orthorhombic AlBiTe in Pnma, #62, using the InBiTe cell parameters | HSE06 | calculated bandgap: 1.10 eV
monoclinic ordered Sr3Si0.75Ge0.25O in Pm, #6, -3% axial strain in the [001] direction | CAM-B3LYP | calculated bandgap: 3.04 eV
orthorhombic BSe in Fmm2, #42 | r2SCAN+D3(BJ) | calculated lowest direct band-gap energy E_dir: 3.283 eV
monoclinic BaV3O8 in C2/m, #12, biaxial ε∥ = -1%, (001) plane | r²SCAN | V/N: 14.9 A^3/atom
alpha-GaAgO2 in R-3m | rSCAN | calculated bandgap: 1.07 eV [lab value: band gap 2.5 eV (3-layer polytype, powder, diffuse reflectance)]
cubic LaMn7O12 in Im-3, #204 | r²SCAN (remark: doubtful: it includes the strain energy of another functional's geometry) | ΔEf: -2.36 eV atom⁻¹
orthorhombic Lu2InSi2 in Immm, #71 | LDA | density of electronic states g(E) within roughly 0.2 eV on either side of the Fermi level: 0.444 states/eV per atom
IrCoPb2 in P4/mmm | MACE-MPA-0 (machine-learned potential) | Hill-averaged shear modulus GH: 6.94 GPa | VRH-averaged elastic modulus E: 20.33 GPa | elastic constant C11: 115.8 GPa | elastic constant C12: 91.35 GPa | elastic constant C13: 87.96 GPa | elastic constant C33: 115.9 GPa
tetragonal CsInSe in P4/nmm, #129 | optB88-vdW | hole conductivity effective mass (directional harmonic mean): 1.164 m0
orthorhombic Sc4BiSe3 in Pmmm, #47, -1.2% axial strain in the [010] direction | LAK | density of electronic states g(E) within roughly 0.2 eV on either side of the Fermi level: 0.552 states/eV per atom
tetragonal PbGe9 in I-4m2, #119, biaxial ε∥ = +0.5%, (100) plane | r²SCAN | V/N: 24.6 A^3/atom
cubic RbUO3 in Pm-3m, #221 | LDA+U (remark: doubtful; without LO-TO splitting) | maximum zone-center phonon frequency (no LO-TO splitting): 489 cm^-1